[GGA-PBEsol] MgHgSe2 [P3m1]: V/N = 27.4 Å^3/atom
[SevenNet-0 (machine-learned potential)] PbSi3O8 [Immm]: V/N = 9.7 Å^3/atom
[r²SCAN] Cu2CdSnO4 [C2/m], +0.75% biaxial strain in the (001) plane: V/N = 14.1 Å^3/atom
[GGA-PBEsol] InPN2 [P3m1]: V/N = 14.4 Å^3/atom
[r2SCAN+D3(BJ)] Bi4SeS [P-3m1]: V/N = 30.0 Å^3/atom
[SevenNet-0+D3(BJ) (machine-learned potential)] Lu2GaAlO6 [Cm]: V/N = 12.0 Å^3/atom
[PBE+D3(BJ)] In3GaTe4 [P3m1]: V/N = 33.7 Å^3/atom
[GGA-PBEsol] GdBi2O4I [P4/mmm], under 4 GPa pressure: V/N = 17.3 Å^3/atom [experiment: GdBi2O4I (P4/mmm) at ambient pressure: volume = 18.45 Å³/atom (diffraction)]